First-principles data

Compound	Space group	Theory	Result	lab value
Tl2Te	Fm-3m	HSE06	V/N 41.0 Å3/atom	Tl2Te (C2/c): volume = 32.68 Å³/atom (293 K, diffraction)
PbP2O6	C2	r²SCAN	formation energy from the elements -2.15 eV/atom	-
CsBeI3	R3m	DD-RSH-CAM with spin-orbit coupling	computed DD-RSH-CAM minimum direct gap minus fundamental gap 0.34 eV	-
BeScI	P-3m1	r²SCAN+rVV10	V/N 22.9 Å3/atom	-